Tl3OCl [P63/mmc] by r2SCAN+rVV10 → bulk modulus K 31 GPa
ScNb2O6 [P42/mnm] by r²SCAN → crystallographic density Dx 5.07 g/cc, E_compound − E_competing phases 49 meV/atom, cohesive energy (E_coh) 6.87 eV per atom, DOS at the Fermi level 0.20 per eV per atom
Ba4MgSi2N6 [Fddd] by r2SCAN+rVV10 → cell volume per atom 17 Å^3/atom
ScMn2Ga5 [I4/mmm] by r²SCAN → cell volume per atom 16 Å^3/atom
Ni2Co(PO4)2 [P21] by r2SCAN+U → bulk modulus K 109 GPa
Na3TlF6 [P21/c] by r²SCAN → magnetic moment 0.0 Bohr magnetons per atom
Ag6VF12 [R-3], (0001)-oriented surface by r²SCAN → surface energy 0.2 J/m2
GdScSi [I4/mmm] by r²SCAN → ΔHf -0.7 eV per atom
epsilon-In2S3 by r²SCAN → modulus of rigidity 28 GPa, Young's modulus E 75 GPa
rock-salt MgSe [Fm-3m] by r2SCAN+rVV10 → bulk modulus K 68 GPa [experimental value: bulk modulus 62.8 GPa (powder, energy-dispersive X-ray diffraction under pressure)]
Ni6SiB [P4/mmm] by r²SCAN (remark: the magnetic order is undecided) → site magnetic moment (max.) 0.43 μB, Js 0.20 T, absolute value of the spin polarization at EF 66 %, energy of the lowest non-ferromagnetic order relative to the ferromagnetic state 1 meV per magnetic atom
BaZnO2 [P3121] by AFQMC on cohesion (with the RPA's size correction) → AFQMC cohesive energy 4.466 eV per atom, proportion of the cohesion energy arising from correlation effects 40 %
CePd2Al2 [P4/nmm] by r²SCAN → modulus of rigidity 18 GPa, Young's modulus E 50 GPa
ordered Mg0.5Cd0.5Se [Pmn21], light: 450, lifetime: 1, gap: HSE06, bands: semilocal, hole mobility: 10 by a photovoltaic cell's simulation (drift-diffusion from r2SCAN+rVV10 and HSE06, with an input set by hand) (remark: with an input set by hand) → ηPV (450 nm laser illumination) 57.2 %, Voc (450 nm laser) 1.89 V, short-circuit current density Jsc normalized to laser irradiance at 450 nm 353 mA/W, fill factor (FF) under a 450 nm laser 86 %
Sc3AlN [Pm-3m] by r²SCAN → bulk modulus K 116 GPa
LuPtIn [P-62m] by r²SCAN → crystallographic density Dx 12.93 g/cc, cohesive energy (E_coh) 5.22 eV per atom, DOS at the Fermi level 0.673 per eV per atom
Ca4ZnO5 [R-3m], (10-17) surface by r²SCAN → surface energy 0.8 J/m2
ScPt7Si2 [I4/mmm], (118)-oriented surface by r²SCAN → surface energy 1.9 J/m2
CaV5O7 [Cmcm] by HSE06 → magnetic moment 0.1 Bohr magnetons per atom
BaHgS2 [Pmc21] by derived from the RPA on the volume (on r2SCAN's orbitals) → ρ_RPA 6.02 g/cc [experimental value: density 5.92 g/cm³ (measured density)]
Li6MgGa2 [R-3m] by r²SCAN → crystallographic density Dx 2.31 g/cc, E_compound − E_competing phases 25 meV/atom, cohesive energy (E_coh) 2.07 eV per atom, DOS at the Fermi level 0.27 per eV per atom
layered perovskite Ca3Ti2O7 by r²SCAN → magnetic moment 0.0 Bohr magnetons per atom
Mn3Ge2 [R-3m] by r²SCAN → crystallographic density Dx 6.83 g/cc, E_compound − E_competing phases 64 meV/atom, cohesive energy (E_coh) 3.61 eV per atom, DOS at the Fermi level 0.41 per eV per atom
LiBrO4·3H2O [P63mc] by r2SCAN+rVV10 → ΔHf -0.8 eV per atom